r²SCAN+U run on Na2Co5I12 (P2/m) finished: V/N = 34.6 Å^3/atom
r2SCAN run on sodium aluminate (I-42d) finished: V/N = 12.1 Å^3/atom
r2SCAN run on Cu2TiGa (Fm-3m) finished: V/N = 13.2 Å^3/atom
r²SCAN+D4 run on oxygen (I4/mmm) finished: V/N = 14.8 Å^3/atom
r2SCAN run on A-site-ordered perovskite calcium copper ruthenate finished: V/N = 10.2 Å^3/atom [experiment: volume = 10.25 Å³/atom (diffraction)]
r²SCAN+rVV10 run on HgBeF4 (Fddd) finished: V/N = 12.3 Å^3/atom
r²SCAN+rVV10 run on Rb2I3Br3 (P21/m) finished: V/N = 37.7 Å^3/atom
PBE run on MoIrSi (Pnma) finished: V/N = 14.3 Å^3/atom